MACE-MPA-0 (machine-learned potential) run on NbMnAu2 (P4/mmm), neutral B interstitial, 32-atom cell, from the pure elements finished: formation enthalpy = 0.7 eV
r²SCAN+D3(BJ) run on ZnTe (F-43m), C substituting for Zn, 1 in 16 finished: computed largest gap near EF = 1.563 eV, computed HOMO-LUMO gap = 1.563 eV [experiment: undoped ZnTe (sphalerite, F-43m): band gap 2.2 eV]
SevenNet-l3i5 (machine-learned potential) run on Fe3WSi2 (P4/mmm, no. 123) finished: average volume per atom = 12 Å³ per atom
DFT-PBEsol run on rubidium hexafluorobromate (R-3m, no. 166) finished: directional harmonic mean hole mass ⟨1/mh*⟩⁻¹ = 4.426 m_0
DFT-PBEsol run on YMg2Sr (P4/mmm, no. 123) (remark: without LO-TO splitting) finished: highest phonon wavenumber at q = 0 (without LO–TO splitting) = 203 cm^-1
SevenNet-l3i5 (machine-learned potential) run on BiInSn4Ni6 (Amm2, no. 38) finished: average volume per atom = 18 Å³ per atom
r²SCAN+rVV10 run on germanium diiodide (P6_3mc, no. 186) finished: computed band gap Eg = 2.2 eV [experiment: GeI2 (P-3m1): band gap 2.59 eV (optical measurement)]
DFT (r2SCAN) run on Al6P4AsSb (Pm, no. 6), V_P (q = 0) (site 2 of 4), 48-atom cell, chemical potentials of the pure elements finished: formation enthalpy = 4.6 eV